Computed values

Crystal, Symmetry, Case, Functional, Remark, Result, measured
BiInMn2O6, R3, -, PBE+U, -, a 5.485 angstrom; unit cell dimension c 14.30 angstrom, -
3R-MoSSe, R3m, -2% biaxial strain in the (0001) plane, PBE+D3(BJ), -, a 3.153 angstrom; unit cell dimension c 18.68 angstrom; theoretical density 6.413 g/cm^3; mean nearest-neighbor separation 2.431 angstrom; shortest bond length from Mo to its first coordination sphere 2.390 angstrom; distance from Mo to its farthest first-shell neighbor 2.514 angstrom, -
Pb2Zr2Se3Te3, Amm2, -, PET-OMat-S (machine-learned potential), -, min. optical phonon freq. at Γ (imag. as negative) -56.57 cm⁻¹, -
Mn3Te4, R-3m, -, PBE, -, magnetization M 0.65 μB per atom, -
SrCaSn2O6, Imm2, -, PBE0@PBE, -, computed band gap 4.72 eV, -
Re2CuAl, Pmmm, -, MACE-MPA-0 (machine-learned potential), without LO-TO splitting, highest Γ-point phonon frequency 303 cm⁻¹, -
HfZrO4, Pc, at 10 GPa, mBJ, doubtful, directional harmonic mean hole mass ⟨1/mh*⟩⁻¹ 1.899 m₀, -
cubic perovskite KCdF3, -, at 3 GPa, PBEsol, -, electron effective mass m* 0.45 m₀, -
CuCrS2, R3m, (0001)-plane biaxial strain: +2%, PBE, -, maximum atom-resolved spin moment 2.687 Bohr magnetons, "unstrained CuCrS2 (R3m): ordered moment 2.37 μB (for Cr, by neutron diffraction)"
NaCl-type HoAs, -, (110)-plane biaxial strain: +1.5%, PBEsol, "not the ground state; doubtful: the cells may be in different spin or electronic states, so their differences needn't come from the stated change", magnetization M 1.92 μB per atom, -
SnSi2Ge3, I-4m2, +1% biaxial strain in the (001) plane, PBEsol, -, a 4.085 angstrom; unit cell dimension c 17.06 angstrom; theoretical density 4.583 g/cm^3; mean nearest-neighbor separation 2.461 angstrom; shortest bond length from Ge to its first coordination sphere 2.432 angstrom; distance from Ge to its farthest first-shell neighbor 2.599 angstrom, -
Ge4SSe3, Pmc21, -2% uniaxial strain along [100], HSE06@PBE, -, computed band gap 1.29 eV, "GeS0.25Se0.75 (alloy, Pnma): band gap 1.27 eV (nanostructure, diffuse reflectance)"
TiCoCu2Al8, P422, -, PBEsol, -, ΔEf -0.17 eV/atom, -
Cu4In3Sn, Pmm2, -, r²SCAN, -, ΔEf 0.03 eV/atom, -
Sr2SnTiO6, P4/mmm, -, PBEsol, -, atomic volume 12.9 Å³/atom, -
RbIn2FeF10, Pmma, -, PBE+U, -, magnetization M 0.00 μB per atom, -